First-principles data

We ran PBE on the (11-20) surface of Pb3S2Se (space group P-3m1) (4.2 Å film) and found that its VBM depth below vacuum is 4.72 eV.
When the V_Si[0] defect (next to 4 Nb, 3 Sc and 2 Si) in NbScSi2 (space group No. 26) (32-atom supercell, referenced to the pure elements) is calculated with r²SCAN (remark: doubtful: it includes the strain energy of another functional's geometry), the E_f is 2.42 eV.
We ran HSE06@PBE on a freestanding sheet of Janus SnSSe (number of layers: 1) and found that its theoretical bandgap is 1.59 eV. Experiment gives SnSSe (alloy, P-3m1) a band gap of 1.59 eV (nanostructure, diffuse reflectance).
When niobium hemicarbide (space group No. 164) is calculated with PW91, the DOS near E_F (about ±0.4 eV) is 0.512 states/eV per atom.
When the θ-CuAl2 (100) surface (space group No. 140) (12.0-Å-thick slab) is calculated with PBEsol+D3(BJ) (remark: doubtful), the DOS near E_F (about ±0.2 eV) is 0.367 states/eV per atom.
We ran PBEsol on Ta3NbW4 (space group Pmmm) and found that its DOS near E_F (about ±0.4 eV) is 0.712 states/eV per atom and its energy of mixing ΔE_mix (reference states: Ta3W5 and Ta3Nb5, both in space group Pmmm) is -9.106 meV atom⁻¹.
When the (0001) surface of ilmenite-type ZnSnO3 (space group R-3) (9.4 Å film) is calculated with PBE+D3, the VBM depth below vacuum is 6.78 eV.
When the Sn_Ga defect in GaScN2 (space group No. 166) (on 1 of 7 sublattice sites) is calculated with MACE-MPA-0 (machine-learned potential), the substitution energy is 1.84 eV.